Calculated properties

| crystal | symmetry | case | method | remark | highest optical phonon frequency at Γ [cm-1] | experiment |
|---|---|---|---|---|---|---|
| ZnMg4S5 | I4/m | - | r2SCAN+D3(BJ) | without LO-TO splitting | 310 | - |
| GaSnAgF6 | P3 | +3% biaxial strain in the (0001) plane | DFT (r2SCAN) | without LO-TO splitting | 517 | - |
| VTa4N5 | P-6m2 | - | SevenNet-l3i5 (machine-learned potential) | without LO-TO splitting | 673 | - |
| Pt8Co | I4/mmm | +1.5% biaxial strain in the (001) plane, other dimensions held | MEAM (force field) | without LO-TO splitting | 167 | - |
| MoPt3 | Pmmn | +0.8% biaxial strain in the (100) plane | DFT (PBEsol) | without LO-TO splitting | 203 | - |
| SiGeO4 | P2/c | - | DFT (r2SCAN) | without LO-TO splitting | 879 | - |
| Cd3ZnTe4 | Amm2 | +3% uniaxial strain along [100], other dimensions held | PBE0-1/3 | without LO-TO splitting | 157 | - |
| TaGdO4 | P2/c | +3% shear strain between [010] and [100] | hybrid DFT (HSE06) | without LO-TO splitting | 821 | - |
| Ag2SrTe2 | P-3m1 | - | AM05 | without LO-TO splitting | 136 | - |
| AcSBr | P4/nmm | -1.2% uniaxial strain along [001] | DFT (r2SCAN) | without LO-TO splitting | 250 | - |
| In3GaSe2S2 | R3m | +2% biaxial strain in the (0001) plane, other dimensions held | PET-OMat-S+D3(BJ) (machine-learned potential) | without LO-TO splitting | 271 | - |
| NiSi | Pmmn | +4.5% shear strain between [010] and [100] | DFT (r2SCAN) | without LO-TO splitting | 423 | NiSi (Pnma): highest zone-centre phonon = 398 cm⁻¹ (film, Raman scattering at room temperature) |